First-principles data

crystal, symmetry, system, expt., theory, remark, result
Ta4TiC5, "R-3m, #166", "phosphorus atom occupying a carbon lattice site (P_C) (site 2 of 3), substitution level 1/20", -, r²SCAN, -, a-axis lattice constant 3.165 Å; c lattice constant 38.71 Å; ⟨d⟩ from the doped site to its 6 NNs 2.421 Å; relative change in mean atomic volume 2.382 %
In5Ga3P4As4, "R3m, #160", "antimony atom occupying a phosphorus lattice site (Sb_P) (site 3 of 4), substitution level 1/12", -, r²SCAN, -, a-axis lattice constant 4.149 Å; c lattice constant 81.59 Å; ⟨d⟩ from the doped site to its 4 NNs 2.700 Å; relative change in mean atomic volume 1.437 %
MgCd3Sn2O8, Imm2, "Sb substituting for Sn, 1 in 4", -, r²SCAN, -, a-axis lattice constant 6.361 Å; b-axis length 6.439 Å; c lattice constant 9.318 Å; ⟨d⟩ from the doped site to its 6 NNs 2.054 Å; relative change in mean atomic volume 1.217 %
UCo3, "C2/m, #12", "rhodium atom occupying a cobalt lattice site (Rh_Co) (site 1 of 3), substitution level 1/27", -, r²SCAN, -, a-axis lattice constant 8.214 Å; b-axis length 4.743 Å; c lattice constant 8.459 Å; ⟨d⟩ from the doped site to its 6 NNs 2.512 Å; relative change in mean atomic volume 1.239 %
RhPdBi4, "P4/mmm, #123", -, -, r²SCAN, -, a-axis lattice constant 4.762 Å; c lattice constant 6.775 Å; volumetric mass density 11.30 g/cm3; mean distance to the closest neighbouring atom 2.905 Å; Pd–neighbour distance averaged over the 8 closest atoms 2.948 Å
V4SnC2Se, "P-6m2, #187", "boron atom occupying a carbon lattice site (B_C), substitution level 1/8", -, r²SCAN, -, a-axis lattice constant 3.152 Å; c lattice constant 11.98 Å; ⟨d⟩ from the doped site to its 6 NNs 2.114 Å; relative change in mean atomic volume 0.343 %
NaAg2AsO4, "I-42m, #121", "silicon atom occupying an arsenic lattice site (Si_As), substitution level 1/4", -, r²SCAN, -, a-axis lattice constant 4.882 Å; c lattice constant 9.883 Å; ⟨d⟩ from the doped site to its 4 NNs 1.633 Å; relative change in mean atomic volume -2.102 %
ordered PbSe0.25Te0.75, "Pmmm, #47", -, -, r²SCAN, -, a-axis lattice constant 4.551 Å; b-axis length 6.477 Å; c lattice constant 9.109 Å
Sc4In3N7, "Imm2, #44", "carbon atom occupying a nitrogen lattice site (C_N) (site 3 of 7), substitution level 1/14", -, r²SCAN, -, a-axis lattice constant 3.242 Å; b-axis length 4.609 Å; c lattice constant 22.54 Å; ⟨d⟩ from the doped site to its 6 NNs 2.293 Å; relative change in mean atomic volume 0.838 %
TiBi4, "C2/c, #15", -, -, GGA-PBEsol, -, a-axis lattice constant 9.217 Å; b-axis length 13.41 Å; c lattice constant 5.779 Å
Mg7In, "C2/m, #12", -, -, r²SCAN, -, a-axis lattice constant 6.340 Å; b-axis length 6.317 Å; c lattice constant 9.499 Å
ScSb, "P63/mmc, #194", -, -, r²SCAN, -, a-axis lattice constant 4.159 Å; c lattice constant 13.73 Å
ilmenite NiTiO3, R-3, "Mg substituting for Ni, 1 in 8", -, r²SCAN, not the ground state, a-axis lattice constant 5.027 Å; c lattice constant 13.75 Å; ⟨d⟩ from the doped site to its 6 NNs 2.083 Å; relative change in mean atomic volume 0.266 %
ZrAgZn2, P4/mmm, "W substituting for Zr, 1 in 8", -, r²SCAN, -, a-axis lattice constant 3.034 Å; c lattice constant 7.228 Å; ⟨d⟩ from the doped site to its 14 NNs 2.985 Å; relative change in mean atomic volume -1.508 %
MnAuZn6, P4/mmm, -, -, r²SCAN, -, a-axis lattice constant 3.983 Å; c lattice constant 7.238 Å
ScZr3Sn2, "P-4m2, #115", -, -, r²SCAN, -, a-axis lattice constant 4.184 Å; c lattice constant 7.912 Å
Ti2NbSn, P4/mmm, "Ta substituting for Ti, 1 in 16", -, r²SCAN, -, a-axis lattice constant 4.437 Å; c lattice constant 3.638 Å; ⟨d⟩ from the doped site to its 12 NNs 2.963 Å; relative change in mean atomic volume 0.268 %
MnGa, R-3m, "Fe substituting for Mn (site 1 of 3), 1 in 13", -, r²SCAN, -, a-axis lattice constant 12.77 Å; c lattice constant 7.971 Å; ⟨d⟩ from the doped site to its 12 NNs 2.584 Å; relative change in mean atomic volume 1.316 %
Co5Sn7, "I4mm, #107", "ruthenium atom occupying a cobalt lattice site (Ru_Co) (9-fold site), substitution level 1/15", -, r²SCAN, -, a-axis lattice constant 8.251 Å; c lattice constant 6.210 Å; ⟨d⟩ from the doped site to its 9 NNs 2.642 Å; relative change in mean atomic volume 1.071 %
Ba3MoO6, "R-3, #148", "fluorine atom occupying an oxygen lattice site (F_O) (site 1 of 2), substitution level 1/24", -, HSE, -, a-axis lattice constant 10.28 Å; c lattice constant 12.04 Å; average distance from the dopant site to its nearest neighbor 2.491 Å; relative change in mean atomic volume 0.791 %
PtCoO2, R-3m, "W substituting for Pt, 1 in 7", -, r²SCAN, -, a-axis lattice constant 2.822 Å; c lattice constant 17.90 Å; ⟨d⟩ from the doped site to its 2 NNs 1.968 Å; relative change in mean atomic volume 0.592 %
Cu2Al2S3Se, C2, "Pb substituting for Al, 1 in 8", -, r²SCAN, -, a-axis lattice constant 12.10 Å; b-axis length 5.407 Å; c lattice constant 5.410 Å; ⟨d⟩ from the doped site to its 4 NNs 2.683 Å; relative change in mean atomic volume 3.404 %
Hf2Ti2VN5, "R-3m, #166", "phosphorus atom occupying a nitrogen lattice site (P_N) (next to 6 Hf), P doping level: 20%", -, GGA-PBEsol, -, a-axis lattice constant 3.097 Å; c lattice constant 39.73 Å; ⟨d⟩ from the doped site to its 6 NNs 2.574 Å; relative change in mean atomic volume 10.19 %
Ta5Mo4, "P-3m1, #164", "hafnium atom occupying a tantalum lattice site (Hf_Ta) (site 3 of 3), substitution level 1/20", -, r²SCAN, -, a-axis lattice constant 4.575 Å; c lattice constant 8.382 Å; ⟨d⟩ from the doped site to its 14 NNs 3.011 Å; relative change in mean atomic volume 0.523 %
ordered W0.75Mo0.25, "Fm-3m, #225", -, -, r²SCAN, -, a-axis lattice constant 6.328 Å
Sr2PtNSb, P4/mmm, "Ca substituting for Sr, 1 in 12", -, r²SCAN, -, a-axis lattice constant 5.692 Å; c lattice constant 3.765 Å; ⟨d⟩ from the doped site to its 2 NNs 2.799 Å; relative change in mean atomic volume -0.902 %
MgBeSi2As4, "I-4, #82", -, -, r²SCAN, -, a-axis lattice constant 5.578 Å; c lattice constant 10.88 Å; volumetric mass density 3.817 g/cm3; mean distance to the closest neighbouring atom 2.356 Å; As–neighbour distance averaged over the 4 closest atoms 2.399 Å
ErHCl, "R-3m, #166", -, "a = 3.705, c = 27.188 Å (diffraction)", rVV10, -, a-axis lattice constant 3.806 Å; c lattice constant 27.14 Å; volumetric mass density 5.963 g/cm3; mean distance to the closest neighbouring atom 2.399 Å; mean interlayer distance 9.045 Å
TmNiSb, F-43m, -, a = 6.241 Å (diffraction), GGA-PBEsol, -, a-axis lattice constant 6.256 Å; volumetric mass density 9.477 g/cm3; mean distance to the closest neighbouring atom 2.709 Å; minimum distance between any two atoms 2.709 Å
Fe2NiGa, "P4/mmm, #123", "platinum atom occupying a nickel lattice site (Pt_Ni), Pt doping level: 25%", -, GGA-PBEsol, -, a-axis lattice constant 3.525 Å; c lattice constant 3.814 Å; ⟨d⟩ from the doped site to its 12 NNs 2.606 Å; relative change in mean atomic volume 3.500 %
MnCo4Ga3, R-3m, "Ge substituting for Ga (14-fold site), 1 in 12", -, GGA-PBEsol, -, a-axis lattice constant 4.003 Å; c lattice constant 19.66 Å; ⟨d⟩ from the doped site to its 14 NNs 2.611 Å; relative change in mean atomic volume 0.102 %
NbVW, "Imma, #74", -, -, r²SCAN, -, a-axis lattice constant 5.126 Å; b-axis length 5.212 Å; c lattice constant 7.297 Å